DD-r2SCANH run on Bi₂OS₂ in Cmme finished: calculated max. energy gap near EF = 1.462 eV, calculated gap between the highest occupied and lowest unoccupied levels = 1.462 eV; vs experimental value: Bi2OS2 (P4/nmm): optical gap 0.99 eV (from a Tauc plot that assumes a direct transition, at an unstated temperature, by diffuse reflectance, on a powder)
HSE06 run on NaC4N3 in P-1, B substituting for C (site 2 of 4), 12.5% B (remark: doubtful: the moment doesn't fit the electron count, so bands are partly filled on this k-mesh) finished: calculated max. energy gap near EF = 2.570 eV, calculated gap between the highest occupied and lowest unoccupied levels = 0.000 eV, total magnetic moment per cell = 0.641 Bohr magnetons, largest local spin magnetic moment μ_spin = 0.192 Bohr magnetons
r²SCAN run on 3R β-CuCNS in R3m, vanadium substitutional on copper, 25% V finished: calculated max. energy gap near EF = 0.564 eV, calculated gap between the highest occupied and lowest unoccupied levels = 0.000 eV; vs experimental value: CuCNS (β, R3m): optical gap 3.6 eV (p-type, absorption edge at 345 nm, diffuse reflectance)
r²SCAN run on copper bismuth indium selenide (Cu₂BiInSe₄) in I4̄2m finished: calculated max. energy gap near EF = 0.847 eV, calculated gap between the highest occupied and lowest unoccupied levels = 0.847 eV
LMBJ run on MgZn7S7Se in P3m1 finished: calculated max. energy gap near EF = 3.206 eV, calculated gap between the highest occupied and lowest unoccupied levels = 3.206 eV
HSE12 run on yttrium copper oxide (Y₃CuO₆) in P1̄ (remark: doubtful) finished: calculated max. energy gap near EF = 2.882 eV
HSE06 run on BiSnSbTe₄, nanosheet finished: calculated max. energy gap near EF = 0.962 eV, calculated gap between the highest occupied and lowest unoccupied levels = 0.962 eV
optPBE-vdW run on lutetium oxide (LuO₂) in C2/m, selenium substitutional on oxygen (next to 1 O), 1 in 16 finished: calculated max. energy gap near EF = 3.055 eV, calculated gap between the highest occupied and lowest unoccupied levels = 3.055 eV